3R-indium monoselenide, -1% uniaxial strain along [1-100] / HSE06+D3 / theoretical bandgap energy: 1.28 eV [lab value: unstrained InSe (R3m): band gap = 1.26 eV (300 K, Photoluminescence)]